Calculated properties

| Crystal | Space group | Case | experimental value | Functional | Remark | Result |
|---|---|---|---|---|---|---|
| PdIrO4 | P2/m, No. 10 | (10-1) slab, slab: large | - | r2SCAN | - | E_ads of OH (r2SCAN) 0.86 eV |
| Sn2(OH)Cl2F3 | P1, No. 1 | - | - | the RPA on parting layers (on PBEsol's orbitals, with r²SCAN+rVV10's spacing and relaxation) | - | RPA exfoliation energy 17.0 meV/Å² |
| CuAl2PN4 | Pnma | (100) surface | - | r2SCAN | - | γ_surf 1.86 J m-2 |
| RaSr2(O2)3 | C2/c, No. 15 | - | - | r2SCAN | - | bulk modulus B0 66 GPa |
| Ta2IrPtGaGe | R3m, No. 160 | (01-12) slab | - | r2SCAN | may be polar | γ_surf 2.18 J m-2 |
| ZnFe7Si4O16 | Pc, No. 7 | (010) slab, on: cation | - | r²SCAN+U | - | O adsorption energy at a metal or metalloid cation site 1.14 eV |
| La2NS | I4/mcm, No. 140 | (100) slab | - | r2SCAN | perhaps lowered by a distortion | γ_surf 0.24 J m-2 |
| BaLaPd2 | Pmmn, No. 59 | - | - | r²SCAN+rVV10 | - | ΔEf -0.69 eV/atom |
| BaCaZrF8 | C2/c, No. 15 | - | - | HSE06 | - | calculated min. direct gap 8.26 eV; mass per unit volume 4.66 g/cm^3; energy relative to competing phases 6 meV atom⁻¹ |
| CsBa2TaNb2O10 | P4/mmm, No. 123 | - | - | r2SCAN | - | G 52 GPa; tensile modulus 132 GPa |
| In3VO7 | R3m, No. 160 | - | - | r2SCAN | - | calculated VBM–CBM gap 3.19 eV |
| KCuTiSe2S | Cmcm, No. 63 | (011) slab | - | r2SCAN | - | γ_surf 0.32 J m-2 |
| LiBaAl3N4 | I41/a | - | - | r²SCAN+rVV10 | - | mass per unit volume 4.33 g/cm^3; energy relative to competing phases 28 meV atom⁻¹; crystal binding energy relative to isolated atoms 5.15 eV/atom |
| LiPt2Al | P4/mmm, No. 123 | (112) slab | - | r2SCAN | - | γ_surf 1.68 J m-2 |
| Ba8GdZrTi5TaO24 | Cm, No. 8 | - | - | r2SCAN | the magnetic order is undecided | maximum atomic magnetic moment μ_max 6.81 μB; volume magnetization μ0M 0.15 T; ferromagnetic stabilization energy relative to the lowest competing magnetic order 0.0 meV per magnetic atom |
| CaSnSeS | R3m | - | - | r²SCAN+rVV10 | - | net magnetic moment μ 0.00 μB/atom |
| Ta3GaGe5 | C2, No. 5 | (20-1) slab | - | r2SCAN | - | γ_surf 1.66 J m-2 |
| Ba2Y2Sc6In4O3 | I4/mmm, No. 139 | - | - | r2SCAN | - | surface energy of the most stable facet and termination 0.25 J m-2; Φ (lowest-energy face, lowest-energy termination) 1.70 eV |
| BiTa7V7ReO40 | Cm | - | - | r²SCANh | - | mass per unit volume 4.83 g/cm^3 |
| Li3VO4 | Pmn2_1, No. 31 | - | - | G₀W₀@r²SCAN | - | calculated min. direct gap (G0W0, incl. SOC) 7.05 eV; calculated direct QP gap minus fundamental QP gap (G_0W_0, SOC included) 0.06 eV |
| Hf3C2Sb2 | P-3m1, No. 164 | - | - | r2SCAN | - | net magnetic moment μ 0.00 μB/atom |
| HgF2 | Fm-3m, No. 225 | - | bulk modulus 94.4 GPa (powder, high-pressure X-ray diffraction) | r2SCAN | - | bulk modulus B0 105 GPa |
| Zn2Mo3O8 | P6_3mc, No. 186 | - | - | r²SCAN+rVV10 | - | net magnetic moment μ 0.00 μB/atom |
| V3W | Fm-3m | - | - | r2SCAN | - | G 57 GPa; tensile modulus 156 GPa |
| NaZrNbSi2As2 | I4mm, No. 107 | without spin polarization | - | r2SCAN | - | ΔEf -0.69 eV/atom |
| Tl2HfO3 | F-43m, No. 216 | - | - | r2SCAN | - | calculated min. direct gap 2.59 eV |
| NbNiSi | Pnma, No. 62 | (001) slab, without spin polarization | - | r2SCAN | - | work function φ 4.12 eV |
| TaO(AsO4) | Pca2_1, No. 29 | neutral vacancy on the oxygen sublattice | - | r2SCAN | - | ΔM_tot per vacancy 0.00 μB |
| GeAs | C2/m, No. 12 | - | - | r²SCANh | - | ΔEf -0.04 eV/atom |
| CuV2O6 | P2_1/c, No. 14 | - | - | r²SCAN, Reuss's bound at 300 K | - | r2SCAN Reuss-averaged bulk modulus at 300 K 37.6 GPa |
| La3Zn3SbAs2O3 | C2/m | - | - | HSE06 | - | calculated VBM–CBM gap 1.40 eV |
| Fe2GaB2 | Cmmm, No. 65 | compare: mixture | - | LDA against the same mixture relaxed again | - | LDA decomposition energy (compound minus competing-phase mixture) 51 meV atom⁻¹ |